formula; space group; case; method; remark; result; lab value
monoclinic Nb2S3; C2/m, No. 12; -; MACE-MPA-0 (machine-learned potential); -; "G_VRH 44.63 GPa; Young's modulus (Voigt–Reuss–Hill average) 107.8 GPa; highest Γ-point phonon frequency of the simulation cell 342.3 1/cm; isotropic Poisson ratio (VRH) 0.207; longitudinal sound velocity v_l (polycrystalline) 4.833 km/s; polycrystalline transverse sound velocity 2.937 km/s"; -
MoN; P63/mmc; -; WC; -; density of electronic states g(E) within roughly 0.4 eV on either side of the Fermi level 0.421 states/eV per atom; -
tetragonal FeCo4; I4/m, No. 87; (1 0 1) facet, 7.6 Å film; LDA; -; computed energy band gap 0.0 eV; -
MgY5Sc4; P4/mmm; neutral Y vacancy (site 3 of 3), 40-atom cell; PBEsol; -; "average nearest-neighbor outward relaxation at the defect site -0.036 Å; max. displacement of host atoms 0.141 Å"; -
ZrIrAs; P31m; -; PBEsol; doubtful: the average over energy may be far from the value at the Fermi level itself, and can even change the other way; density of electronic states g(E) within roughly 0.4 eV on either side of the Fermi level 0.608 states/eV per atom; -
monoclinic Ta6VMo5C2N6; Cm, No. 8; close pair; r²SCAN; -; shortest V···V pair distance d_min 2.783 Å; -
CdZn5S3Se3; Cm; B substituting for Zn (site 3 of 5), 1 in 15; HSE06; doubtful: it includes the strain energy of another functional's geometry; ΔE_sub 4.1 eV; -
cubic Laves phase ScIr2; -; -; r²SCAN; -; cell length a 7.373 Å; a = 7.348 Å (C15)
monoclinic Hg4ZnSe2Te3; Cm, No. 8; neutral Hg vacancy (site 2 of 4), 30-atom cell; PBEsol; -; computed HOMO-LUMO gap 0.000 eV; -
BaCa2Mg2In2; R-3m; (11-20) surface, 7.6 Å film; HSE06; doubtful: it includes the strain energy of another functional's geometry; surface formation energy 0.7 J/m²; -
trigonal Sn4TeS7; P3m1, No. 156; -; HSE06+D3; -; volume per atom 25 Å³/atom; -
tetragonal VW2Si6; I4/mmm, No. 139; -; optB88-vdW; doubtful: it includes the strain energy of another functional's geometry; formation energy -0.1 eV/atom; -
monoclinic NaRuPb2O6; P2_1/c, No. 14; (0 0 1) facet, 16.1 Å film; SevenNet-l3i5 (machine-learned potential); -; surface formation energy 0.4 J/m²; -
tetragonal AuCu; I4_1/amd, No. 141; -; r2SCAN+D3(BJ)-ATM; -; volume per atom 15 Å³/atom; AuCu (P4/mmm): volume 14.39 Å³/atom (diffraction)
monoclinic Sb3Se4; C2/m, No. 12; -; r2SCAN+D3(BJ); doubtful: the cell's symmetry or starting geometry may have kept it from a lower structure; "cell length a 7.467 Å; b 3.902 Å; c-axis length 12.95 Å; mass density 6.039 g cm⁻³; angle β between the conventional lattice vectors a and c 96.96 °; mean spacing of neighbouring layers 12.86 Å"; -
tetragonal HfTi4N5; I4/mmm, No. 139; -; PBEsol; -; density of electronic states g(E) within roughly 0.4 eV on either side of the Fermi level 0.407 states/eV per atom; -
orthorhombic TiCo2Al; Imm2, No. 44; (1 0 0) facet, 7.7 Å film; PBEsol; -; "average nearest-neighbor distance ⟨d_NN⟩ 2.400 Å; film thickness (nucleus to nucleus) 6.443 Å; min. internuclear distance 2.352 Å"; -
hexagonal ZrCu3; P6_3/mmc, No. 194; (0001) facet, 8.4 Å film; PBEsol; -; surface formation energy 1.9 J/m²; -
monoclinic In2Al3As5; Cm, No. 8; (0 1 0) facet, 4.1 Å film; HSE06; -; ionisation energy 5.9 eV; -
TiAuAl; I4mm; -; HSE06; -; computed energy band gap 0.0 eV; -
monoclinic SnTiNb2S8; Cm, No. 8; two-dimensional (2D) nanosheet, 1 layer; r²SCAN; -; E_vac − E_F 5.9 eV; -
tetragonal LaRhGeO; P4/nmm, No. 129; (1 0 0) facet, 4.1 Å film; HSE06; doubtful: the k-points may have missed a band edge, or a crossing of bands; computed minimum vertical band gap 1.176 eV; -
monoclinic HfTi3Mo4C8; P2/m, No. 10; neutral C vacancy (site 3 of 3), 32-atom cell; r2SCAN-L; -; density of electronic states g(E) within roughly 0.4 eV on either side of the Fermi level 0.349 states/eV per atom; -
1T-NbSe2; P-3m1; Pb substituting for Nb, 11.1% Pb; rVV10; doubtful: a reported test of magnetic order or of stability may not show what is said of it; density of electronic states g(E) within roughly 0.4 eV on either side of the Fermi level 0.453 states/eV per atom; -
tetragonal BaIr2BP; I4mm, No. 107; -; r²SCAN; -; density of electronic states g(E) within roughly 0.4 eV on either side of the Fermi level 0.257 states/eV per atom; -
monoclinic In5Ga3N8; Pm, No. 6; neutral In vacancy (site 2 of 5), 32-atom cell; HSE06; -; "computed widest DOS gap near the Fermi level E_F 1.071 eV; computed HOMO-LUMO gap 1.071 eV; net spin magnetic moment per cell 3 Bohr magnetons; largest single-site spin moment (m_max) 0.718 Bohr magnetons"; -
Cr2Pd2C; R-3m; (10-11) surface, 7.2 Å film; PBEsol; doubtful; surface formation energy 2.2 J/m²; -
Mg3Y2Co2; Cmmm; -; BLYP+SOC; -; density of electronic states g(E) within roughly 0.2 eV on either side of the Fermi level 0.697 states/eV per atom; -
monoclinic Ba2CaPt7Al2; C2/m, No. 12; Cd on the Al site, 1 in 6; r2SCAN+SOC; doubtful: it includes the strain energy of another functional's geometry; ΔE_sub 2.2 eV; -
triclinic Pt4SSe6Te; P1, No. 1; As on the S site, 1 in 4; HSE06; -; density of electronic states g(E) within roughly 0.4 eV on either side of the Fermi level 0.106 states/eV per atom; -
Si3CGe2; P3m1; (11-20) surface, 7.3 Å film; rev-vdW-DF2; -; computed energy band gap 0.0 eV; -
ceria (CeO2); Fm-3m, No. 225; -; SevenNet-0 (machine-learned potential); -; volume per atom 14 Å³/atom; volume 13.20 Å³/atom (diffraction)